Computed values

We ran HSE06+D3(BJ) on β-GaS (space group P63/mmc) and found that its lowest zone-centre optic mode frequency (negative when imaginary) is 26.58 cm^-1.
When Fe1 Sb2 (space group I4/mcm) is calculated with PBEsol, the lowest zone-centre optic mode frequency (negative when imaginary) is 67.75 cm^-1.
We ran MS-PBEl on N1 P3 Pt2 (space group P21) (remark: doubtful) and found that its hole eff. mass (directional harmonic avg.) is 0.256 m_e.
When RhAsSe (space group P213) (at 10 GPa) is calculated with r2SCAN+D3(BJ), the atomic volume is 16.5 Å^3/atom.
When ReB2-type OsB2 is calculated with rev-vdW-DF2, the N(E) within ~0.2 eV of EF is 0.333 states/eV per atom.
We ran r²SCAN on Br2 Cl3 I1 Na2 S1 (space group Fmm2) and found that its electron band mass is 0.42 m_e.
When Al1 As1 B1 N1 (space group Amm2) is calculated with HSE06+D3(BJ), the computed bandgap is 2.24 eV.
We ran PBEsol on La2PdGa (space group Amm2) (remark: doubtful) and found that its electron-phonon coupling constant λ is 1.518 and its conduction-electron mean free path at 300 K is 0.942 nm.
When VAg (space group P4/nmm) is calculated with PET-OMat-S (machine-learned potential), the lowest zone-centre optic mode frequency (negative when imaginary) is -80.53 cm^-1.
When Al1 As1 O4 (space group I-4) is calculated with TASK, the computed lowest direct band-gap energy E_dir is 6.819 eV.
We ran PBEsol on α-Sn (+2% isotropic strain within the (111) plane) and found that its atomic volume is 36.0 Å^3/atom. In the lab, unstrained Sn (Fd-3m) shows a volume of 34.19 Å³/atom (diffraction).
We ran optB88-vdW on C2 Sc3 (space group P-3m1) and found that its atomic volume is 16.3 Å^3/atom.
We ran HSE06 on Hf2 N6 Ti1 Zr3 (space group P-62m) and found that its computed bandgap is 0.00 eV.
When F6 Ga1 In1 Mn1 (space group P312) (-1.5% isotropic strain within the (0001) plane) is calculated with HSE06, the maximum site-projected spin moment is 4.464 μB, the total energy per atom referenced to zero strain is 2.281 meV per atom and the average of the two in-plane principal stresses (tension taken as positive) is -1.422 GPa.
We ran PBEsol on As2 Ba4 Br1 H1 (space group R-3m) and found that its atomic volume is 33.2 Å^3/atom.
We ran SCAN+rVV10 on TlSe-type InGaSe2 and found that its atomic volume is 25.4 Å^3/atom.
We ran GLLB-SC on MgPbSSe (space group P-6m2) and found that its hole eff. mass (directional harmonic avg.) is 0.390 m_e.
We ran SG4 on K1 Se2 Y1 (space group R3m) and found that its atomic volume is 28.4 Å^3/atom.
We ran MS2 on Ir2 Sc3 Sn3 (space group P-62m) (remark: doubtful: it includes the strain energy of another functional's geometry) and found that its E_f is -0.80 eV atom⁻¹.
We ran PET-OMat-S (machine-learned potential) on C4 Ge1 Si3 Ta2 (space group I-4m2) (-4.5% isotropic strain within the (110) plane) and found that its total energy per atom referenced to zero strain is 29.46 meV per atom and its average of the two in-plane principal stresses (tension taken as positive) is -7.744 GPa.
When ZrS2 (space group R-3m) (at 1 GPa) is calculated with HSE06+D3(BJ), the computed bandgap is 1.06 eV. Measurements on ZrS2 (C6, P-3m1) at ambient pressure find a band gap of 1.68 eV (indirect).
When N2 Nb1 Y1 (space group P63/mmc) ((0001)-plane biaxial strain: +4.5%, cell clamped out of plane) is calculated with HISS, the lowest zone-centre optic mode frequency (negative when imaginary) is 105.7 cm^-1.
When Pt2 Si2 Ti1 Zr1 (space group P-4m2) (-2.4% isotropic strain within the (100) plane) is calculated with r²SCAN, the total energy per atom referenced to zero strain is 20.72 meV per atom and the average of the two in-plane principal stresses (tension taken as positive) is -8.009 GPa.
When cubic perovskite RbMgCl3 (+0.5% isotropic strain within the (110) plane) is calculated with PBEsol+D3, the lowest zone-centre optic mode frequency (negative when imaginary) is 80.44 cm^-1.
When Pt2 Si1 (space group I4/mmm) (uniaxial [001] strain of -1%) is calculated with r²SCAN (remark: without LO-TO splitting), the maximum zone-center phonon frequency (no LO-TO splitting) is 336 cm^-1.
We ran PET-MAD-S 1.6+D3(BJ) (machine-learned potential) on Ga1 In3 N4 (space group Pm) and found that its atomic volume is 14.3 Å^3/atom.
We ran evGW0@r2SCAN on Cd1 H6 Sr2 (space group Fm-3m) and found that its computed lowest direct band-gap energy E_dir is 2.868 eV.
When Ga1 La1 Pd2 (space group R-3m) is calculated with LDA, the N(E) within ~0.2 eV of EF is 0.544 states/eV per atom and the mean Fermi velocity ⟨vF⟩ is 5.318 10⁵ m/s.
When Heusler Co2MnGa (space group Fm-3m) (-1% isotropic strain within the (111) plane) is calculated with N12, the N(E) within ~0.2 eV of EF is 0.514 states/eV per atom, the mean Fermi velocity ⟨vF⟩ is 1.811 10⁵ m/s, the electron spin polarization in an energy window around EF is 79.05 %, the maximum site-projected spin moment is 2.589 μB, the total energy per atom referenced to zero strain is 3.300 meV per atom and the average of the two in-plane principal stresses (tension taken as positive) is -4.559 GPa. In experiments on unstrained Co2MnGa (L21, Fm-3m), the ordered moment is 3 μB (for Mn).
We ran PBEsol on bromellite (BeO) (uniaxial [1-100] strain of +2.4%) and found that its atomic volume is 7.0 Å^3/atom. As measured, unstrained BeO (P63mc) has a volume of 6.90 Å³/atom (diffraction).
We ran rigid-ion Morse (force field) on Ruddlesden-Popper Ba2SnO4 (space group I4/mmm) and found that its atomic volume is 16.4 Å^3/atom. In experiments on it, the volume is 16.17 Å³/atom (diffraction).
When La2Ti4CoIr3 (space group Amm2) is calculated with PET-OMat-S (machine-learned potential), the bulk modulus B is 121 GPa.